[r2SCAN+rVV10] PbAl2Te4 (I422), (100) surface: E_surf = 0.2 J/m^2
[Eliashberg theory (on r2SCAN's linear response, with PBEsol's spin-orbit correction)] CdSiTe₃ (P3̄1m), spin-orbit: if heavy: intrinsic coherence length ξ0 (r²SCAN, SOC-corrected where applicable) = 495 nm, λ⟨ω²⟩ (r2SCAN, with any SOC correction) = 101 meV²
[r2SCAN+rVV10] In₂SnTa₂O₆ (Cmcm): width of the transparency window above the lowest plasmon = 0.45 eV, bandwidth of hyperbolic dispersion = 2.95 eV, chroma in the L*a*b* color space = 4, lightness L* = 83, a* (CIE 1976 L*a*b*) = -1, CIELAB b* = 4
[r2SCAN+rVV10] BiZnAlS₄ (P4/nnc), (111) surface (remark: perhaps lowered by a distortion): E_surf = 0.5 J/m^2
[r²SCAN] TaB₂ (I4₁/amd): elastic shear modulus = 210 GPa, Young modulus = 517 GPa; vs experimental value: TaB2 (P6/mmm): shear modulus = 228 GPa (powder), Young's modulus = 550 GPa
[r2SCAN+rVV10] SnBi₈Se (Imm2): density = 9.10 g/cm³, energy relative to competing phases = 47 meV per atom, cohesive energy of the solid = 2.70 eV atom⁻¹, total density of states (TDOS) at EF = 0.08 per eV per atom
[r2SCAN+rVV10] Cu₈H (P3̄m1): total magnetic moment per atom = 0.0 μB per atom
[r²SCAN] BaNiO₃ (R3̄m), (011̄5) surface, spin polarisation off (remark: may be polar): E_surf = 1.2 J/m^2
[Boltzmann equation in r2SCAN+U] ScCr(BO₃)₂ (R3̄), temperature: 300: mean relative phonon linewidth at 300 K (BTE, r2SCAN+U) = 0.69 %, relative contribution of phonon coherences to the lattice thermal conductivity at 300 K (BTE, r2SCAN+U) = 1.25 %
[r²SCAN] MgBeSiO₄ (Cmcm), temperature: 300: κL along c at 300 K (r2SCAN-BTE) = 49.35 W/(m K)
[r²SCAN] LiCoB₄ (Pbam): heat of formation = -0.1 eV atom⁻¹
[r²SCAN] ScIr₂In (Fm3̄m): elastic shear modulus = 91 GPa, Young modulus = 236 GPa
[r²SCAN] YCu₃ (Pmmn), spin polarisation off: elastic shear modulus = 25.4 GPa, Young modulus = 69.8 GPa
[a learned potential, harmonic, on a structure that the potential relaxed and DFT didn't] FeTi2NbO8 (C2/m): wavenumber of the lowest-lying q = 0 optical phonon computed with an ML potential (negative for an unstable mode) = -185 cm⁻¹, highest Γ-point phonon frequency without LO-TO splitting (machine-learning potential) = 847 cm⁻¹, MLIP-predicted frequency of the softest cell-doubling mode (negative for an unstable mode) = -179 cm⁻¹, MLIP minimum phonon frequency ω_min (negative if imaginary, otherwise 0) = -185 cm⁻¹, highest phonon wavenumber calculated with a machine-learning force field = 868 cm⁻¹
[Boltzmann equation in r2SCAN] CuZn₂Au₃Si₂Te₈ (P4̄), temperature: 300: orientation-averaged phonon thermal conductivity at 300 K from r²SCAN Boltzmann transport calculations = 0.35 W/(m K), lattice contribution to the thermal conductivity along the least conducting axis at 300 K, calculated by solving the BTE with the r²SCAN functional = 0.32 W/(m K), κL anisotropy (max/min) at 300 K from the r²SCAN phonon BTE = 1.12, mean ratio of phonon line width to phonon frequency at 300 K (DFT-BTE, r2SCAN) = 7.55 %
[HSE] HfS2 (P63/mmc): minimum vertical separation between the two lowest conduction bands near the CBM (HSE06, up to 5 eV) = 0.25 eV, limited electron density-of-states effective mass (HSE06) = 3.33 m_0
[r²SCAN] FeNiPt (P3₁12): density = 13.37 g/cm³, energy relative to competing phases = 53 meV per atom, cohesive energy of the solid = 5.22 eV atom⁻¹, total density of states (TDOS) at EF = 0.65 per eV per atom
[optB86b-vdW] CsNa₈Br (R3m): volume per atom = 41 Å3/atom
[r2SCAN+rVV10] Ba₃ZrS₅ (P4/mmm): εs = 34
[r²SCAN] ZnBe31O32 (P-4m2): total magnetic moment per atom = 0.0 μB per atom
[r2SCAN+U] Mg₃VO₄ (Cmmm), temperature: 300, grain: 20 (remark: without scattering by spins): maximum directional κL at 300 K from the r2SCAN+U phonon Boltzmann transport equation = 34.76 W/(m K), orientation-averaged κph at 300 K with all elements monoisotopic (Boltzmann transport, r2SCAN with a Hubbard U correction) = 32.91 W/(m K), a-axis lattice thermal conductivity κ_lat at 300 K (r2SCAN+U, phonon BTE) = 27.68 W/(m K), b-axis κL at 300 K from the phonon BTE with r2SCAN+U = 30.82 W/(m K), κL along c at 300 K (r2SCAN+U, phonon BTE) = 34.76 W/(m K)
[r2SCAN+rVV10] CsGaSe₂-mC64: total magnetic moment per atom = 0.0 μB per atom
[HSE] LiMoO₂ (P1̄): volume per atom = 9 Å3/atom
[r²SCAN] NiTiO₃ (R3c): volume per atom = 10 Å3/atom; vs experimental value: NiTiO3 (R-3): volume = 10.08 Å³/atom (diffraction)